DFT results

compound & symmetry & case & theory & remark & result & measured \\
\hline
CuZnS$_2$ & P3m1, #156 & - & PBE & - & frequency of the lowest Γ-point optical mode (negative values denote imaginary frequencies) 50.77 1/cm & - \\
ScTiN$_2$ & P4/mmm, #123 & Al$_{\mathrm{Sc}}$, 1-in-8 replacement & PBEsol & - & density of states within about 0.4 eV of the Fermi energy 0.275 states/eV per atom & - \\
orthorhombic GeSe & - & 2D form, 1L nanosheet & rev-vdW-DF2 & - & cleavage energy 0.5 J/m² & - \\
ordered W$_{0.25}$Mo$_{0.75}$S$_{1.25}$Se$_{0.75}$ & Pm, #6 & - & LDA & doubtful: it includes the strain energy of another functional's geometry & formation enthalpy -0.9 eV/atom & - \\
Mn$_2$RuGe & Ama2, #40 & (100) slab, d$_{slab}$ = 4.1 Å & RPBE & doubtful: it includes the strain energy of another functional's geometry & surface energy γ 1.5 J/m² & - \\
ordered Sn$_{0.2}$Ge$_{0.8}$ & C2/m, #12 & - & r²SCAN+D3(BJ)-ATM & - & density of states within about 0.4 eV of the Fermi energy 0.033 states/eV per atom & - \\
antifluorite Na$_2$Se & - & - & PET-MAD-S 1.6 (machine-learned potential) & - & atomic volume 26 Å³/atom & volume 26.31 Å³/atom (diffraction) \\
NiCuAl$_3$ & P3m1, #156 & Co$_{\mathrm{Ni}}$, dopant: Co, 16.7% & PBE & - & unit cell dimension a 4.105 angstrom; unit-cell parameter c 4.922 angstrom; average distance from the impurity site to the 11 nearest atoms 2.554 angstrom; relative change in volume per atom -0.136 % & - \\
ordered Sc$_{0.8}$In$_{0.2}$N & R$\bar{3}$m, #166 & neutral Vac$_{\mathrm{N}}$ (site 3 of 3), pure-element reservoirs, 30-atom supercell & r2SCAN & - & E$_f$ 4.1 eV & - \\
SnSi$_5$ & Imm2, #44 & - & PBE & doubtful: it includes the strain energy of another functional's geometry & formation enthalpy 0.1 eV/atom & - \\
GeSi$_5$ & P3m1, #156 & - & PBE & - & calculated direct band gap 1.345 eV & - \\
ScHf$_2$C$_3$ & P$\bar{3}$m1, #164 & (10$\bar{1}$0) slab, d$_{slab}$ = 8.5 Å & PBEsol & - & electron work function 3.9 eV & - \\
ordered W$_{0.75}$Mo$_{0.25}$ & Cmmm, #65 & (010) slab, d$_{slab}$ = 8.9 Å & PBEsol & - & density of states within about 0.2 eV of the Fermi energy 0.704 states/eV per atom & - \\
Al$_3$SbAs$_2$ & P3m1, #156 & neutral Vac$_{\mathrm{Sb}}$, simulation box of 24 atoms & PBEsol & doubtful: the moment doesn't fit the electron count, so bands are partly filled on this k-mesh & net spin magnetisation per cell 0.778 μB; largest atomic spin magnetic moment 0.063 μB & - \\
Mg$_3$CdHg$_5$Zn$_3$S$_{12}$ & P31m, #157 & - & PBEsol & - & formation enthalpy -0.7 eV/atom & - \\
HfCoNiSi$_2$ & I$\bar{4}$m2, #119 & (100) slab, d$_{slab}$ = 7.4 Å & PBE & doubtful: it includes the strain energy of another functional's geometry & surface energy γ 2.4 J/m² & - \\
Al$_2$Te$_3$ & R3, #146 & neutral Vac$_{\mathrm{Te}}$ (site 1 of 4), simulation box of 30 atoms & r²SCAN+D3(BJ) & - & avg. 1NN radial relaxation around the defect (+ outward, − inward) -0.352 angstrom; maximum atomic displacement in the host lattice 0.699 angstrom & - \\
Ta$_2$O$_5$ & Cm, #8 & neutral Ta$_{\mathrm{i}}$, 42-atom supercell, Ta-rich conditions & PBEsol & - & E$_f$ 2.2 eV & - \\
Ca$_2$NI & R$\bar{3}$m, #166 & neutral Vac$_{\mathrm{I}}$, pure-element reservoirs, 28-atom supercell & PET-OMat-S (machine-learned potential) & - & E$_f$ 2.7 eV & - \\
ordered Sn$_{0.5}$Ge$_{0.5}$O$_2$ & I4$_1$md, #109 & (110) slab, d$_{slab}$ = 9.4 Å & PBE & - & surface energy γ 0.8 J/m² & - \\
ordered HfSn$_{0.5}$Si$_{0.5}$O$_4$ & I$\bar{4}$m2, #119 & Bi$_{\mathrm{Sn}}$, 1-in-4 replacement & PBE & - & net spin magnetisation per cell 1 μB; largest atomic spin magnetic moment 0.177 μB & - \\
laffittite (AgHgAsS$_3$) & - & - & PBEsol & - & formation enthalpy -0.1 eV/atom & - \\
CrBr$_3$ & R$\bar{3}$, #148 & 2D form, layer count 2 & TPSS & - & electron affinity χ 4.7 eV & - \\
TiVGe$_4$ & F222, #22 & (110) slab, d$_{slab}$ = 6.4 Å & r2SCAN & - & surface energy γ 1.2 J/m² & - \\